Computed values

We ran rev-vdW-DF2 on the indium gallium selenide In3GaSe4 [Pmm2, orthorhombic] and found that its calculated widest gap in the density of states around EF is 0.318 eV and its calculated E_gap (HOMO-LUMO) is 0.318 eV.

We ran mTASK on a sheet of MoTe2 [P21/m] (2 layers) and found that its work function Φ is 4.3 eV. Experiment gives MoTe2 (1T' (monoclinic), P21/m) a work function of 4.5 eV (film, UPS).

We ran r2SCAN on Mg8SiGe3 [Pm-3m, cubic] and found that its K0 is 57 GPa.

When a V(As)⁰ center (site 4 of 4) in a sheet of germanium diarsenide (48-atom supercell) is calculated with r2SCAN, the EA is 4.8 eV.

We ran HISS on magnesium boron nitride (110) [P4/mmm, tetragonal] (t_film = 10.9 Å) and found that its calculated minimum direct band gap is 2.400 eV.

We ran vdW-DF-cx on NaCl-type lutetium monoselenide and found that its mean atomic volume is 22 Å^3/atom. Measurements on it find a volume of 21.67 Å³/atom (diffraction).

We ran HSE06 on the (10-10) surface of layered LiMoO2 [R-3m] (8.0 Å film) (remark: doubtful: the cells may differ in a second way, such as a distortion that only some of them made, so their differences needn't come from the stated change) and found that its density of states within about 0.2 eV of the Fermi energy is 0.124 states/eV per atom.

We ran PBEsol+DMFT on the magnesium palladium carbide Mg7PdC4 [Fd-3m, cubic] (distant pair) and found that its long-time d-shell moment in the paramagnet (maximum over sites) is 0.013 Bohr magnetons and its maximum short-time (τ = 0) d-shell moment is 0.665 Bohr magnetons.

We ran vdW-DF2 on the (010) surface of NbCo6Al5 [Cmmm] (12.2 Å film) and found that its density of states within about 0.2 eV of the Fermi energy is 0.594 states/eV per atom, its near-EF spin polarization is 0.51 % and its maximum spin magnetic moment on a single atom is 0.083 Bohr magnetons.

When a (001)-oriented surface of strontium silver germanide Sr2AgGe2 [C2/m, monoclinic] (t_film = 9.8 Å) is calculated with r2SCAN, the calculated energy gap is 0.0 eV.

When Sc5GeTe5 (100) [C2/m, monoclinic] (t_film = 18.1 Å) is calculated with r2SCAN, the avg. NN distance rNN is 2.795 Å, the height difference between the highest and lowest nuclei in the film is 16.84 Å and the smallest interatomic separation is 2.610 Å.

We ran PBEsol+SOC on a neutral Si vacancy in PuSi2 [P6/mmm] (36-atom cell) (remark: not the ground state; doubtful) and found that its net spin magnetic moment per cell is 54.18 Bohr magnetons.

We ran OFR2 on intermetallic PtPdAl [Pnma, orthorhombic] and found that its density of states within about 0.4 eV of the Fermi energy is 0.339 states/eV per atom.

When Ga5PAs3Sb (11-20) [R3m, rhombohedral] (t_film = 4.0 Å) is calculated with GAM, the VBM depth below vacuum is 5.1 eV.

We ran r2SCAN on GeSi5 (001) [P2/c, monoclinic] (H-terminated 4.1 Å slab) and found that its EA is 2.9 eV.

When intermetallic TiCoNiZn (110) [F-43m, cubic] (t_film = 4.1 Å) is calculated with PBEsol, the density of states within about 0.2 eV of the Fermi energy is 0.683 states/eV per atom.

We ran r2SCAN+rVV10 on the (100) surface of NiCu2Al [I-4m2] (7.2 Å film) (remark: doubtful) and found that its density of states within about 0.2 eV of the Fermi energy is 0.389 states/eV per atom.

When a F(i)⁰ center in InBi2Sb3Te9 [P3m1, trigonal] (45 atoms per supercell, pure elements as reference) is calculated with SevenNet-0+D3(BJ) (machine-learned potential), the E_f is -2.3 eV.

When a Fe(Au) center in intermetallic Pt3Au [Pm-3m, cubic] (on 1 of 8 sublattice sites) is calculated with r2SCAN, the density of states within about 0.4 eV of the Fermi energy is 0.929 states/eV per atom, the near-EF spin polarization is -6.78 %, the net spin magnetic moment per cell is 5.07 Bohr magnetons and the maximum spin magnetic moment on a single atom is 3.572 Bohr magnetons.

When a V(W)⁰ center (next to 4 Ta and 4 W) in intermetallic TaW2Mo [Pmmm, orthorhombic] (32-atom supercell) is calculated with PBEsol, the density of states within about 0.4 eV of the Fermi energy is 0.575 states/eV per atom.

When a (11-20)-oriented surface of barium vanadium ruthenium oxide BaVRuO6 [P312, trigonal] (t_film = 7.7 Å) is calculated with PBEsol (remark: not the ground state), the VBM depth below vacuum is 5.1 eV.

We ran r2SCAN on a V(Zr)⁰ center in zirconium tin telluride Zr3SnTe8 [P6_3mc, hexagonal] (24-atom supercell) and found that its avg. 1NN radial relaxation around the defect (+ outward, − inward) is -0.159 Å and its max. displacement of host atoms is 1.207 Å.

We ran PBEsol on the (100) surface of SrCeI4 [C2/c] (4.2 Å film) (remark: doubtful) and found that its density of states within about 0.2 eV of the Fermi energy is 1.542 states/eV per atom.

We ran PBEsol on intermetallic Pt3Cu2In [Cmmm, orthorhombic] and found that its mean atomic volume is 14 Å^3/atom.

When a (0001) film of Fe2Co3 (about 8 Å thick ({111} on the underlying cubic axes), with Ni for the outermost Co) is calculated with LDA, the magnetization M is 1.9 μB/atom.

We ran vdW-DF-cx on Ag substituting for Zn (6-fold site) in Ca3PtZn8 [R-3m] (1 in 32) and found that its density of states within about 0.4 eV of the Fermi energy is 0.425 states/eV per atom.

We ran TM on GaGe2Bi (110) [I-42d, tetragonal] (t_film = 10.6 Å) and found that its calculated energy gap is 0.0 eV.

We ran PBEsol on intermetallic Mo4Al3 [I4/mmm, tetragonal] and found that its density of states within about 0.4 eV of the Fermi energy is 0.541 states/eV per atom.

When a neutral Mg vacancy in Mg6GaO8 [Fm-3m] (30-atom cell) is calculated with HSE06, the density of states within about 0.4 eV of the Fermi energy is 0.505 states/eV per atom.

When intermetallic WPt3 [P6_3/mmc, hexagonal] is calculated with MS1, the density of states within about 0.4 eV of the Fermi energy is 0.588 states/eV per atom.

When a Be(Zn)⁰ center (site 1 of 2) in magnesium beryllium zinc telluride MgBeZn2Te4 [P3m1, trigonal] (32 atoms per supercell, pure elements as reference) is calculated with HSE06 (remark: doubtful: it includes the strain energy of another functional's geometry), the E_f is 0.4 eV.

We ran r2SCAN on intermetallic Ti6Ru5Ir (001) [Immm, orthorhombic] (t_film = 6.5 Å) and found that its density of states within about 0.2 eV of the Fermi energy is 0.721 states/eV per atom.